compound; symmetry; system; experiment; method; volume [Å³ per atom]
monoclinic SiCO4; P21; (010) biaxial strain, ε = +2.4%; -; PBE; 11.5
m-hafnia; -; (001) biaxial strain, ε = -0.75%; unstrained HfO2 (P21/c): volume 11.53 Å³/atom (diffraction); r2SCAN; 11.3